First-principles data

formula	symmetry	system	method	result	experimental value
hexagonal yttrium oxide sulfide	P-3m1, trigonal	(01-11) face	DFT-r2SCAN	ionization energy 5.40 eV	-
CdZn3Ni4Pd2Pt2O16	C2	-	r2SCAN+U	ρ$_{calc}$ 7.46 g/cm3; formation energy with respect to competing phases 5 meV/atom	-
orthorhombic Cd$_{2}$LaP$_{3}$Zn	Cmcm, orthorhombic	-	DFT-PBEsol	calculated energy band gap 0.82 eV	-
Li3CaB6C6	P-31m	-	DFT-r2SCAN	net spin moment 0.00 μB/atom	-
AuGaSi2Sb4	I-4	-	DFT-r2SCAN	net spin moment 0.00 μB/atom	-
hexagonal IrOsRe$_{2}$	P-6m2, hexagonal	-	DFT-r2SCAN	bulk modulus B 406 GPa	-
tetragonal LiN$_{5}$Ti$_{4}$	I4/m, tetragonal	spin-orbit: if heavy	linear response in r2SCAN	electron-phonon mass enhancement parameter λ at the r2SCAN level, after any spin-orbit coupling correction 0.59	-
trigonal ordered W$_{0.5}$Mo$_{0.5}$S$_{2}$	P-3m1, trigonal	-	DFT-HSE06	calculated minimum direct band gap 1.88 eV	W0.5Mo0.5S2 (alloy, 2H, P63/mmc): smallest direct gap = 1.94 eV (80 K, reflectance spectroscopy)
ZrTa3NbN6	P6322	(11-20) surface	DFT-r2SCAN	surface energy 2.37 J/m²	-
Hf3Mn	Cmcm	-	r2SCAN, from the Fermi surface	mean plasma frequency 2.20 eV	-
orthorhombic B$_{4}$S$_{7}$Sn	Pmn2$_{1}$, orthorhombic	-	DFT-r2SCAN	heat of formation -0.48 eV atom⁻¹	-
monoclinic BeLa$_{2}$O$_{4}$	P2$_{1}$/c, monoclinic	-	HSEsol	V/N 12.3 A^3/atom	-